Simulation summary

r2SCAN predicts that a slab model of the (010) surface of ZrSiN2F2 (approximately 7 Å thick, indexed in the ordered unit cell, with Br on the outermost F sites) has a calculated bandgap of 3.18 eV.
GW (G₀W₀@PBE) predicts that Li2ZrMoO6 (space group R3) has a calculated bandgap of 4.08 eV.
As measured, AgCl (Fm-3m) has a band gap of 3.2 eV (298 K). r2SCAN predicts that rock-salt AgCl has a calculated bandgap of 1.42 eV.
r2SCAN gives the (100) surface of HfZrO4 (space group Pmmn) (7.1 Å film) a calculated bandgap of 4.04 eV.
r2SCAN predicts that TiTaVMoSi8 (space group Pmm2) has a calculated bandgap of 0.00 eV.
r2SCAN gives ordered Sn0.25Ge0.5Si0.25O2 (space group P-1) a calculated bandgap of 2.71 eV.
PBEsol predicts that HgSnN2 (space group R3m) has a calculated bandgap of 0.00 eV.
optB88-vdW predicts that LiAg3 (space group Pm-3m) has a calculated bandgap of 0.00 eV.
LDA gives Rb2ZnNiCl6 (space group P-3m1) a calculated bandgap of 0.92 eV.
As measured, W0.5Mo0.5Se2 (monolayer, P63/mmc) has an optical gap of 1.57 eV (monolayer, 300 K, photoluminescence). HSE06@PBE predicts that a two-dimensional structure of ordered W0.5Mo0.5Se2 (space group Pmmn) (3L) has a calculated bandgap of 1.47 eV.
r2SCAN gives a (11-20) slab of TiNbC (space group P3m1) (film 4.6 angstroms in thickness) a calculated bandgap of 0.00 eV.
HSE06 gives SrCaPBr (space group P4/mmm) a calculated bandgap of 0.53 eV.
PBEsol gives a (001) film of NiB (about 9 Å thick, with C for the outermost B) a calculated bandgap of 0.00 eV.
HSE06@PBE predicts that the (110) surface of In2Si2O7 (space group C2/m) (10.4 Å film) has a calculated bandgap of 4.16 eV.
PBE predicts that a (100) slab of Al3Sb2P (space group I-4m2) (film 6.4 angstroms in thickness) has a calculated bandgap of 0.00 eV.
r2SCAN predicts that Ga2Al4SbPAs4 (space group C222) has a calculated bandgap of 1.43 eV.